Simulation summary

When Bi3SbI4 (space group Cm) is calculated with HSE06, the calculated smallest valence-to-conduction band separation at the same k-point is 1.26 eV. We ran r2SCAN, at 300 K with vibrations on tetragonal MnP2O6 (space group I-42m, no. 121) and found that its vibrationally corrected r²SCAN volume at 300 K is 20.37 Å3/atom. In experiments on MnP2O6 (C2/c), the volume is 12.59 Å³/atom (diffraction). We ran r2SCAN on rhombohedral LuMgNi4Sn2 (space group R-3m, no. 166) and found that its atomic volume is 15.2 Å3/atom. We ran r2SCAN on rhombohedral Bi2Cl9 (space group R-3, no. 148) and found that its magnetic moment per atom is 0.00 Bohr magnetons per atom. When hexagonal ZrRuSi (space group P-62m, no. 189) is calculated with r2SCAN, the density ρ is 7.69 g cm⁻³, the energy relative to competing phases is 10 meV/atom, the cohesive energy of the solid is 6.54 eV atom⁻¹ and the DOS at the Fermi level is 0.43 per eV per atom. We ran r2SCAN on monoclinic Hf8Fe11Co4Zn (space group C2/m, no. 12) and found that its density ρ is 11.27 g cm⁻³, its energy relative to competing phases is 35 meV/atom, its cohesive energy of the solid is 5.36 eV atom⁻¹ and its DOS at the Fermi level is 0.51 per eV per atom. When hexagonal LuPdAl (space group P63/mmc, no. 194) is calculated with r2SCAN, the magnetic moment per atom is 0.00 Bohr magnetons per atom. When CsCl-type PrZn is calculated with PBE, the density ρ is 6.67 g cm⁻³, the energy relative to competing phases is -32 meV/atom and the DOS at the Fermi level is 1.10 per eV per atom.